DFT results

| crystal | symmetry | case | experiment | theory | remark | result |
|---|---|---|---|---|---|---|
| Nb2Mn3Ge | P6_3/mmc | Ta incorporated on the Nb sublattice (Ta_Nb), 1 in 12 | - | r2SCAN | - | substitution energy -0.06 eV |
| Ag2In3 | C2/m | (110) face, 9.0 Å film | - | HSEsol | doubtful | E_vac − EF 3.99 eV |
| Mn2AsSb | P-6m2 | (11-20) surface, 3.7 Å film | - | PBEsol+SOC | - | E_vac − EF 4.60 eV |
| BaNiRuGe2 | I-4m2 | - | - | PBEsol | - | near-Fermi-level density of states (DOS, window half-width ≈ 0.4 eV) 0.402 states/eV per atom |
| YBiO3 | R-3 | (0001) face, 19.7 Å film | YBiO3 (defective fluorite-type cubic, Fm-3m): smallest direct gap 3.6 eV (film, spectroscopic ellipsometry and optical transmission) | LDA | - | theoretical Eg (direct) 2.564 eV |
| In2SnBr2I2 | P-1 | neutral Sn-on-In antisite defect (Sn_In), 35-atom cell, from the pure elements | - | LDA | doubtful: it includes the strain energy of another functional's geometry | formation enthalpy 1.22 eV |
| germanous oxide | - | S incorporated on the O sublattice (S_O) in a sheet, 1 in 16 | - | r2SCAN | doubtful | E_vac − E_VBM 5.83 eV |
| Nb6WPd | I4/mmm | (100) face, 4.6 Å film | - | PBEsol | - | surface formation energy 2.46 J/m2 |
| CoAgCu5 | R3m | (11-20) face, 5.2 Å film | - | PBEsol | doubtful | near-Fermi-level density of states (DOS, window half-width ≈ 0.2 eV) 0.554 states/eV per atom; spin polarization near the Fermi level -36.91 % |
| Al6AsP5 | R3 | - | - | TASK | doubtful | real refractive index (193 nm) 2.472 |
| KAcCl4 | P4/mmm | - | - | HSE06 | - | theoretical maximum gap around the Fermi energy 5.844 eV; theoretical E_LUMO − E_HOMO 5.844 eV |
| Nb2Te3 | P2_1/m | (010) face, 5.4 Å film | - | HSE12s | doubtful: this k-mesh is coarse for a metal | E_vac − E_VBM 5.02 eV |
| D024 TiPd3 | P6_3/mmc | W incorporated on the Pd sublattice (W_Pd) (site 2 of 2), 1 in 36 | - | SG4 | doubtful: the average over energy may be far from the value at the Fermi level itself, and can even change the other way | near-Fermi-level density of states (DOS, window half-width ≈ 0.4 eV) 0.450 states/eV per atom |
| Fe6Co | R-3 | (11-20) face, 5.2 Å film | - | r2SCAN | doubtful: it includes the strain energy of another functional's geometry | surface formation energy 2.76 J/m2 |
| Hf3Zr2Se10 | C2/m | two-dimensional (2D) nanosheet, 2 layers | - | rev-vdW-DF2 | - | E_vac − E_VBM 5.79 eV |
| FrNa2Bi | Pmmn | (100) face, 8.2 Å film | - | MS-B86bl | doubtful | E_vac − EF 2.80 eV |
| BaSrMgAs2 | Cmc21 | - | - | MS1 | - | hole effective mass mh* harmonically averaged over directions 0.519 m0 |
| GaAl5As2Sb4 | P3m1 | neutral missing As atom (V_As) (site 2 of 2), 48-atom cell | - | PBEsol | - | theoretical E_LUMO − E_HOMO 0.000 eV |
| Y2Fe2CSi2 | C2/m | - | - | HSE06 | - | near-Fermi-level density of states (DOS, window half-width ≈ 0.4 eV) 0.306 states/eV per atom |
| Co2AlGe2 | P-3m1 | neutral missing Al atom (V_Al), 30-atom cell, from the pure elements | - | SevenNet-l3i5 (machine-learned potential) | - | formation enthalpy 1.60 eV |
| Zr3N | R-3c | neutral missing N atom (V_N), 32-atom cell, N-rich | - | MS0 | doubtful: it includes the strain energy of another functional's geometry | formation enthalpy 3.86 eV |
| TaNb6Mo2 | C2/m | (100) face, 4.9 Å film | - | PBEsol | - | near-Fermi-level density of states (DOS, window half-width ≈ 0.2 eV) 0.909 states/eV per atom |
| orthorhombic beryllium silicon nitride | Pna2_1 | Re incorporated on the Si sublattice (Re_Si), 1 in 8 | - | LDA | doubtful: it includes the strain energy of another functional's geometry | substitution energy 7.07 eV |
| LaNiO3 | R-3c | Rh incorporated on the Ni sublattice (Rh_Ni), 25% Rh | - | r2SCAN-L | - | near-Fermi-level density of states (DOS, window half-width ≈ 0.4 eV) 0.373 states/eV per atom; spin polarization near the Fermi level 41.57 %; total magnetization of the cell 3.001 μB; highest spin magnetic moment among all atomic sites 1.241 μB |
| elemental silicon | P2_1/m | (001) face, 15.7 Å film, hydrogen-capped | - | HSE06 | - | conduction band minimum below the vacuum level 3.69 eV |
| Ru2NiPtAl4 | Cmmm | - | - | r2SCAN-L | - | near-Fermi-level density of states (DOS, window half-width ≈ 0.4 eV) 0.239 states/eV per atom |
| Al2AsBi | I-42d | neutral As-on-Al antisite defect (As_Al), 32-atom cell, from the pure elements | - | r2SCAN | - | formation enthalpy 1.81 eV |
| CsClF6 | R-3 | neutral F interstitial (F_i), 24-atom cell, from the pure elements | - | r2SCAN+D3(BJ)-ATM | doubtful: it includes the strain energy of another functional's geometry | formation enthalpy 0.47 eV |
| Rb4GaI5 | I4 | - | - | r2SCAN | - | lattice constant a 11.46 Å; unit-cell edge length c 7.345 Å; mass per unit volume 3.600 g cm⁻³; avg. NN distance rNN 3.445 Å; smallest interatomic separation 3.017 Å |
| lanthanum monoantimonide | - | (110) slab, about 15 Å thick, with Gd for the outermost La | - | HSE03 | - | near-Fermi-level density of states (DOS, window half-width ≈ 0.2 eV) 0.361 states/eV per atom; spin polarization near the Fermi level 1.38 %; highest spin magnetic moment among all atomic sites 7.387 μB |
| Sc5SiTe5 | P-1 | P substituting for Te (site 3 of 3), 1 in 15 | - | SCAN+rVV10 | doubtful: it includes the strain energy of another functional's geometry | substitution energy 0.10 eV |
| Au3O4 | P21/c | - | - | r2SCAN+SOC | - | near-Fermi-level density of states (DOS, window half-width ≈ 0.4 eV) 0.365 states/eV per atom |